Simulation summary

## antiperovskite Sr3PbO (Pm-3m)
GGA-PBEsol results
cell volume per atom: 26.9 A^3/atom
observed: volume 27.32 Å³/atom (diffraction)

## BaAl2SnO6 (R32), at 7.5 GPa
GGA-PBEsol results
cell volume per atom: 10.6 A^3/atom

## HfSeS (P-3m1)
r²SCAN+rVV10 results
cell volume per atom: 23.8 A^3/atom

## Zn6WTeN8 (Pm), -1.2% uniaxial strain along [001]
GGA-PBE results
cell volume per atom: 12.9 A^3/atom

## A-lanthanum(III) oxide, +1% uniaxial strain along [11-20]
GGA-PBEsol results
cell volume per atom: 16.0 A^3/atom
observed: unstrained La2O3 (Ia-3): volume 18.62 Å³/atom (diffraction)

## Sm2Co2In (Pbam)
GGA-PBE results
cell volume per atom: 21.1 A^3/atom

## LuAlO3 (lutetium orthoaluminate) (C2/m)
WC results
cell volume per atom: 11.3 A^3/atom

## SnMoTe4 (P-6m2)
LDA results
cell volume per atom: 27.2 A^3/atom

## MnRhNiSn (F-43m)
PET-OMat-S (machine-learned potential) results
cell volume per atom: 14.8 A^3/atom

## ordered HfS1.75Se0.25 (R3m)
r²SCAN results
cell volume per atom: 23.5 A^3/atom

## kesterite copper zinc tin sulphide
GGA-PBEsol results
cell volume per atom: 19.4 A^3/atom
observed: volume 20.02 Å³/atom (293 K, diffraction)

## BeBrCl (Pbam), -3% uniaxial strain along [001]
MACE-MPA-0+D3(BJ) (machine-learned potential) results
cell volume per atom: 24.9 A^3/atom

## SiSn (F-43m)
GGA-PBEsol results
cell volume per atom: 26.9 A^3/atom

## TaSe4 (P4/mcc)
r²SCAN results
cell volume per atom: 22.9 A^3/atom

## Ti4CN3 (Pm-3m), -0.5% uniaxial strain along [110]
PET-OMat-S (machine-learned potential) results
cell volume per atom: 9.7 A^3/atom

## ScCu2InO4 (C2/m), -0.75% biaxial strain in the (001) plane
GGA-PBEsol results
cell volume per atom: 13.0 A^3/atom

## SrTlNiF6 (P-31c)
PBE+U results
cell volume per atom: 16.6 A^3/atom

## MnFe2CoNi8 (C2/m), +1% uniaxial strain along [100]
MEAM (force field) results
cell volume per atom: 11.3 A^3/atom

## RuNiAl2 (P4/mmm)
GGA-PBE results
cell volume per atom: 12.9 A^3/atom

## Cr2Ti2C3Si (P3m1)
SevenNet-0 (machine-learned potential) results
cell volume per atom: 10.6 A^3/atom

## HfSnO4 (Cmmm), +1% uniaxial strain along [001]
PET-OMat-S (machine-learned potential) results
cell volume per atom: 12.7 A^3/atom

## A15 Nb3Ga, -1.5% uniaxial strain along [001]
PET-OMAD-S (machine-learned potential) results
cell volume per atom: 16.7 A^3/atom
observed: unstrained Nb3Ga (Pm-3n): volume 17.21 Å³/atom (diffraction)

## MgCd3Zn2Te6 (P3m1), +2% biaxial strain in the (0001) plane
SevenNet-l3i5+D3(BJ) (machine-learned potential) results
cell volume per atom: 33.1 A^3/atom

## ordered Ta0.5Nb0.5P (Imm2)
PET-OMat-S (machine-learned potential) results
cell volume per atom: 16.0 A^3/atom

## YScInN3 (I4mm)
GGA-PBEsol results
cell volume per atom: 12.8 A^3/atom

## KCaCO3F (P-6m2), -1% biaxial strain in the (0001) plane
GGA-PBE results
cell volume per atom: 14.7 A^3/atom
observed: unstrained KCaCO3F (P-6m2): volume 14.34 Å³/atom (295 K, diffraction)

## WTiV2O8 (P2/m)
GGA-PBE results
cell volume per atom: 10.7 A^3/atom

## ZrTaC2 (R-3m)
GGA-PBE results
cell volume per atom: 12.0 A^3/atom

## ordered CoGe0.4Si0.6 (C2/m), -1.5% biaxial strain in the (001) plane
GGA-PBEsol results
cell volume per atom: 11.0 A^3/atom

## MgCdPb2O4 (I4mm)
rVV10 results
cell volume per atom: 18.3 A^3/atom

## Sn2GeSiO8 (Cmmm), -0.5% biaxial strain in the (010) plane
GGA-PBEsol results
cell volume per atom: 10.3 A^3/atom

## TiNb5C3N3 (Cm), -1.6% biaxial strain in the (010) plane
GGA-PBE results
cell volume per atom: 10.7 A^3/atom